DFT results

crystal & symmetry & case & theory & remark & result & experimental value \\
\hline
PbSnO2 & I-4m2 & neutral Pb vacancy, 32-atom cell & HSE06 hybrid DFT & - & calculated largest gap near E$_{F}$ 1.139 eV; calculated HOMO-LUMO gap 0.027 eV & - \\
In3PAs2 & P3m1 & - & HSE06 hybrid DFT & - & calculated largest gap near E$_{F}$ 0.444 eV; calculated HOMO-LUMO gap 0.444 eV & In3PAs2 (alloy, F-43m): band gap = 0.7 eV (0 K, transmission edge and photoluminescence) \\
In$_{2}$CO & P$\bar{6}$m2, #187 & - & DFT (PBEsol) & - & lattice parameter along the a axis 3.861 Å; c 4.723 Å; calculated density 7.017 g/cm3; mean nearest-neighbor separation 2.229 Å; shortest nearest-neighbor distance 2.229 Å & - \\
NbZr$_{3}$N$_{4}$ & I4/mmm, #139 & neutral zirconium-site vacancy (site 3 of 3), calculated in a cell of 32 atoms & r2SCAN+rVV10 & - & electronic DOS in a window of about ±0.4 eV centered on the Fermi energy 0.374 states/eV per atom & - \\
In$_{7}$AlP$_{6}$As$_{2}$ & C2, #5 & - & PET-MAD-S 1.6+D3(BJ) (machine-learned potential) & - & E$_{form}$ -0.40 eV per atom & - \\
GaInPt & F$\bar{4}$3m, #216 & substitutional silver impurity at the indium site, 1 of 8 replaced & DFT (PBEsol) & - & lattice parameter along the a axis 6.154 Å; mean distance between the dopant and its 4 nearest neighbours 2.692 Å; lattice volume change on a per-atom basis -0.612 % & - \\
ScLa$_{3}$O$_{6}$ & R3, #146 & substitutional hafnium impurity at the lanthanum site (site 3 of 3), 1 of 9 replaced & DFT (PBE) & doubtful & net spin magnetisation per cell 0.000 μB; highest spin moment of any atom 0.000 μB & - \\
Mo2SSe2Te & P3m1 & Cl substituting for Te, under +1.6% of biaxial strain in the (0001) plane, 1 in 4 & PBE+D3(BJ) & - & energy of substitution -0.07 eV & - \\
Co & Fm$\bar{3}$m, #225 & (111) surface plane, 8.1 Å thin film & DFT-LDA & - & electronic DOS in a window of about ±0.2 eV centered on the Fermi energy 0.892 states/eV per atom; spin polarization near E$_{F}$ -63.12 %; highest spin moment of any atom 1.728 μB & - \\
quartz-type GeO$_{2}$ & - & (0001) surface plane, 5.8 Å thin film & rigid-ion Morse (force field) & - & surface energy γ 2.29 J m-2 & - \\
Al$_{6}$NbTi & C2/m, #12 & substitutional zinc impurity at the aluminum site (next to 8 Al, 1 Nb and 3 Ti), 1 of 18 replaced & DFT (PBE) & - & electronic DOS in a window of about ±0.4 eV centered on the Fermi energy 0.355 states/eV per atom & - \\
bronze-phase TiO$_{2}$ & - & - & LAK & - & calculated direct band gap 3.478 eV & TiO2 (anatase, I41/amd): smallest direct gap = 3.5 eV \\